Q: What does PBEsol give for Na7LiSe4 [P-43m]?
A: The polycrystalline shear wave velocity is 2.333 km s⁻¹ and the Debye temperature from elastic wave velocities is 264.3 K.

Q: What does GW (G0W0 from PBE) give for SiC [P3m1] (+1.5% biaxial strain in the (0001) plane, other dimensions held)?
A: The calculated minimum vertical band gap is 3.213 eV.
When unstrained SiC (3C, F-43m) is measured, the smallest direct gap is 6.0 eV (298 K).

Q: What does rigid-ion Morse (force field) give for akimotoite (MgSiO3) [R-3] (at 3 GPa)?
A: The volume per atom is 9 Å³/atom.
As measured, MgSiO3 (R-3) at ambient pressure has a volume of 8.75 Å³/atom (diffraction).

Task: estimate the PBEsol result for antifluorite K2S (at 4 GPa).
Answer: volume per atom 28 Å³/atom
In the lab, K2S (Fm-3m) at ambient pressure shows a volume of 33.65 Å³/atom (diffraction).